In the lab, Se (P3121) at ambient pressure shows a volume of 26.10 Å³/atom (diffraction). With r2SCAN+D3(BJ), we obtain for trigonal Se [P3221] (at 4.5 GPa) a volume per atom of 22.6 Å³/atom.

With DFT (PBE), we obtain for AlBN$_2$ [P3m1, trigonal] (-4.5% biaxial strain in the (0001) plane, other dimensions held) an energy relative to the unstrained structure of 68.82 meV per atom and an average in-plane stress (tensile positive) of -31.71 GPa.

With DFT (PBE), we obtain for Na$_3$Fe$_3$PtO$_8$ [R$\bar{3}$m, rhombohedral] (remark: not the ground state; doubtful: it includes the strain energy of another functional's geometry) an E$_f$ of -1.19 eV/atom.

Measurements on Ge2N2O (Cmc21) find a = 9.312, b = 5.755, c = 5.105 Å (diffraction, on the paper's own axes). With DFT (PBE), we obtain for Ge$_2$N$_2$O [Cmc2$_1$, orthorhombic] a lattice constant a of 9.433 Å, a length of lattice vector b of 5.839 Å, a c of 5.178 Å, a D$_{calc}$ of 4.408 g/cm³, a mean distance to the closest neighbouring atom of 1.805 Å and a minimum first-shell distance around Ge of 1.781 Å.

Calculations on a nanosheet of MoReSe$_4$ (+2.25% uniaxial strain along a shortest lattice vector, other dimensions held) with WC yield a theoretical band gap E$_g$ of 0.00 eV.

With DFT (PBEsol), we obtain for PbHgSeTe [P4/mmm] (at 6 GPa) a volume change of -9.000 %.

With DFT-LDA, we obtain for HfSi [Cmmm] a lowest ω$_{opt}$(Γ) (< 0 if imaginary) of 96.79 cm⁻¹.

Experimentally, unstrained Pt2Si (I4/mmm) has a volume of 15.49 Å³/atom (diffraction). With r2SCAN meta-GGA, we obtain for tetragonal Pt$_2$Si (+3.6% biaxial strain in the (110) plane) a volume per atom of 16.3 Å³/atom.

With r2SCAN meta-GGA, we obtain for AuSn8Sb [C222] (-2.4% biaxial strain in the (001) plane, other dimensions held) a mean distance to the closest neighbouring atom of 2.903 Å, a minimum first-shell distance around Au of 2.868 Å and a largest Au–ligand distance in the first coordination shell of 2.898 Å.

Calculations on Hf$_2$Zr$_2$C$_3$N [R$\bar{3}$m, rhombohedral] with r2SCAN meta-GGA yield an average DOS within approximately ±0.2 eV of the Fermi level of 0.138 states/eV per atom.

With DFT (PBEsol), we obtain for Pd$_3$AuCu$_4$ [Pmm2, orthorhombic] (-3% uniaxial strain along [001]) a theoretical band gap E$_g$ of 0.00 eV.

Calculations on Pt$_3$PdSi$_4$ [Pm, monoclinic] (+1% uniaxial strain along [100]) with DFT (PBE) yield an average DOS within approximately ±0.2 eV of the Fermi level of 0.249 states/eV per atom, an energy relative to the unstrained structure of 0.844 meV per atom and a uniaxial normal stress (compression negative) of 1.828 GPa.

With r2SCAN meta-GGA, we obtain for MgSc$_2$S$_4$ [Fd$\bar{3}$m, cubic] (started as I-42d) an E$_f$ of -2.07 eV/atom.

Calculations on Pd3Ga2Sn2 [Cm] with SevenNet-l3i5 (machine-learned potential) yield a volume per atom of 19.4 Å³/atom.

With LAK, we obtain for Ta$_6$CN$_2$ [P312, trigonal] an average DOS within approximately ±0.2 eV of the Fermi level of 0.268 states/eV per atom.

Calculations on Li$_2$O [Fm$\bar{3}$m, cubic] (at 6 GPa) with DFT (PBEsol) yield a harmonic mean of the directional hole effective masses of 1.293 mₑ.